Cd3ZnSe4 (Cm)
functional: PBEsol+U
hole mass (harmonic mean over directions): 0.203 m_e

cubic Al3Cu (No. 221)
functional: PBEsol
volume: 14.7 Å³ per atom

trigonal MoTiSi3C5 (No. 156), +2% biaxial strain in the (0001) plane, other dimensions held
functional: PET-OMat-S (machine-learned potential)
energy relative to the unstrained cell: 11.86 meV/atom
mean in-plane stress, positive in tension: 8.018 GPa

trigonal IrNaS2 (No. 164)
functional: mBEEF
hole mass (harmonic mean over directions): 0.901 m_e

tetragonal Cr2W2V7Ta (No. 107)
functional: PBEsol
density: 10.37 g/cm³
mean distance to the nearest neighbour: 2.573 Å
lattice constant a: 4.239 Å
lattice constant c: 17.98 Å
mean distance from Ta to its 14 nearest neighbours: 2.778 Å
mean distance from V to its 14 nearest neighbours: 2.769 Å

tetragonal Y2MgSiN4 (No. 121)
functional: HISS
theoretical band gap: 3.07 eV

zinc-blende SiGe
functional: CHGNet 0.3.0 (machine-learned potential)
volume: 22.1 Å³ per atom

trigonal Al5InAs3Sb3 (No. 156)
functional: r2SCAN
formation energy: -0.38 eV per atom

2H-WSe2, -3% uniaxial strain along [11-20]
functional: HSEsol
theoretical smallest direct gap: 2.101 eV
expt.: unstrained WSe2 (2H, P63/mmc): smallest direct gap = 1.71 eV (77 K, A exciton transition energy, exciton binding not added)

orthorhombic K2Rb2SeS (No. 31)
functional: PBEsol+D3(BJ)
remark: doubtful: it includes the strain energy of another functional's geometry
formation energy: -1.16 eV per atom

triclinic Ag3CuSi2Se6 (No. 1), at 1.5 GPa
functional: r2SCAN
lowest optical phonon at the zone centre (negative if imaginary): 23.61 cm⁻¹

tetragonal ZnAu3Sc2Mg2 (No. 115)
functional: PET-OMat-S (machine-learned potential)
volume: 18.5 Å³ per atom

Ca2SiGeO6 (Fm-3m), on the lattice of Sr2SiGeO6
functional: r2SCAN
static dielectric constant: 42.1

monoclinic SnCdCu2SSe3 (No. 8), +3% uniaxial strain along [010]
functional: MACE-MPA-0 (machine-learned potential)
remark: without LO-TO splitting
highest zone-center phonon frequency: 283 cm⁻¹

Mg6S5Se (C2/m)
functional: r2SCAN
hole mass (harmonic mean over directions): 0.511 m_e

monoclinic Ca3PBrI2 (No. 6)
functional: HSE06
theoretical smallest direct gap: 3.086 eV

tetragonal Mo5Lu (No. 123), +0.5% uniaxial strain along [100]
functional: r2SCAN
lattice constant c: 10.05 Å
density: 10.66 g/cm³
mean distance to the nearest neighbour: 2.749 Å
shortest distance from Mo to its first shell of neighbours: 2.686 Å
longest distance from Mo to its first shell of neighbours: 3.196 Å
mean transverse strain: -0.132 %

tetragonal Al5Ir4Rh (No. 123)
functional: PBEsol
resistivity at 300 K: 4.3 μΩ cm

L12 Pt3Ti
functional: r2SCAN
lattice constant a: 3.921 Å
density: 17.44 g/cm³
mean distance to the nearest neighbour: 2.772 Å
shortest distance from Pt to its first shell of neighbours: 2.772 Å
longest distance from Pt to its first shell of neighbours: 2.772 Å
expt.: a = 3.898 Å (L1_2, 298 K)

orthorhombic Al3InAs4 (No. 38)
functional: HSE06
theoretical band gap: 1.89 eV

cubic double perovskite TaScBa2O6
functional: DSH
theoretical band gap: 5.89 eV
expt.: band gap = 4.66 eV (powder, diffuse reflectance)

rhombohedral CrVO2 (No. 166)
functional: PBEsol
remark: not the ground state
formation energy: -1.57 eV per atom

tetragonal In3Co2Ni (No. 123)
functional: rVV10
volume: 15.8 Å³ per atom

tetragonal CuScOTe (No. 129)
functional: PBEsol
elastic constant C13: 53.59 GPa
elastic constant C33: 137.4 GPa
elastic constant C44: 25.70 GPa
Poisson's ratio (Hill average): 0.311
longitudinal speed of sound in a polycrystal: 4.735 km/s
transverse speed of sound in a polycrystal: 2.481 km/s

monoclinic CdLi2SiSe2STe (No. 8)
functional: PBEsol
lowest optical phonon at the zone centre (negative if imaginary): 49.58 cm⁻¹
mean electronic relative permittivity: 6.195
long-wavelength refractive index (mean over directions): 2.489

trigonal AgAsSe (No. 164), on the lattice of CuAsSe
functional: OFR2
density of states within about 0.2 eV of the Fermi level: 0.346 states/eV per atom

tetragonal FeCaO2 (No. 123)
functional: HSE06
net magnetic moment: 1.00 μB per atom

Hf2RuN3 (Immm)
functional: PET-OMAD-S (machine-learned potential)
formation energy: -1.18 eV per atom

cubic SnHf3C (No. 221)
functional: optB88-vdW
Poisson's ratio (Hill average): 0.452
longitudinal speed of sound in a polycrystal: 3.702 km/s
transverse speed of sound in a polycrystal: 1.096 km/s
elastic Debye temperature: 140.9 K

rhombohedral Al4Sb3As (No. 166), at 1.5 GPa
functional: PBEsol
remark: without LO-TO splitting
highest zone-center phonon frequency: 286 cm⁻¹

monoclinic SbGa3Se4Te2 (No. 8)
functional: HSE06
theoretical smallest direct gap: 1.849 eV

trigonal In2Au3Ni (No. 164)
functional: r2SCAN
formation energy: -0.06 eV per atom